First-principles data

| formula | symmetry | theory | volume [Å³/atom] | measured |
|---|---|---|---|---|
| orthorhombic Cs$_{2}$CdGe$_{3}$S$_{8}$ | P2$_{1}$2$_{1}$2$_{1}$ | B3LYP | 34 | volume 28.32 Å³/atom (293 K, diffraction) |